DFT results

rhombohedral CoNi₂Cu₂ (space group R-3m), (0001) in-plane biaxial strain of -0.5%
functional: EAM (force field)
cell volume per atom: 11.2 Å³ per atom

Bi₂Al₂As₃Cl₃, freestanding sheet
functional: r²SCAN
remark: doubtful
valence band maximum below the vacuum level: 5.49 eV

orthorhombic lutetium chromite (space group Pnma)
functional: AM05
remark: not the ground state
net spin moment: 0.60 μB/atom

L12 TaIr₃
functional: PW91
cell volume per atom: 15.1 Å³ per atom
observed: volume = 14.67 Å³/atom (diffraction)

CsMnAuF6 (space group Imma)
functional: PBE+U
cell volume per atom: 18.0 Å³ per atom

NiAs-type PtSb, (11-20) in-plane biaxial strain of +2%
functional: GGA-PBE
electronic DOS in a window of about ±0.2 eV centered on the Fermi energy: 0.508 states/eV per atom
strain energy per atom: 7.929 meV/atom
direction-averaged in-plane stress σ_ip (positive for tension): 2.726 GPa

rhombohedral ordered Hf₁.₅Ti₁.₅N₂ (space group R32), under 8 GPa pressure
functional: PET-OMat-S (machine-learned potential)
cell volume per atom: 12.2 Å³ per atom

Y2PTe2S (space group P-3m1), at 8 GPa
functional: r²SCAN
electronic DOS in a window of about ±0.2 eV centered on the Fermi energy: 0.741 states/eV per atom

AgAu2Bi (space group F-43m)
functional: SevenNet-0 (machine-learned potential)
E_form: 0.08 eV per atom

fluorite-type cobalt disilicide
functional: CHGNet 0.3.0 (machine-learned potential)
frequency of the lowest Γ-point optical mode (negative values denote imaginary frequencies): 56.60 1/cm

rhombohedral ordered Al₀.₅In₁.₅O₃ (space group R32), ordered R3 structure with 38% unlike-atom pairs
functional: SevenNet-0 (machine-learned potential)
cell volume per atom: 12.1 Å³ per atom

tetragonal Ga₂AlN₃ (space group I-4m2), +1.5% shear, axes [100] and [001]
functional: GGA-PBEsol
mean nearest-neighbour distance: 1.917 Å
minimum distance from N to its nearest neighbors: 1.893 Å
maximum first-shell bond length around nitrogen: 1.954 Å

monoclinic zirconium tritelluride (space group P2₁/m)
functional: r2SCAN+rVV10
electronic DOS in a window of about ±0.2 eV centered on the Fermi energy: 0.292 states/eV per atom

orthorhombic ordered Ta₀.₅Nb₀.₅Si₀.₅Ge₀.₅ (space group Pmm2), under 1.5 GPa pressure
functional: GGA-PBEsol
electronic DOS in a window of about ±0.2 eV centered on the Fermi energy: 0.371 states/eV per atom

orthorhombic Te₂MoO₉ (space group Cmmm)
functional: TPSS
remark: doubtful: it includes the strain energy of another functional's geometry
E_form: -1.13 eV per atom

cadmium diiodide, freestanding sheet
functional: PBE+D3(BJ)
valence band maximum below the vacuum level: 6.23 eV